Calculations on monoclinic Bi2OS2 (C2/m) with DD-r2SCANH yield a calculated smallest direct gap of 2.359 eV. When Bi2OS2 (P4/nmm) is measured, the optical gap is 0.99 eV (from a Tauc plot that assumes a direct transition, at an unstated temperature, by diffuse reflectance, on a powder).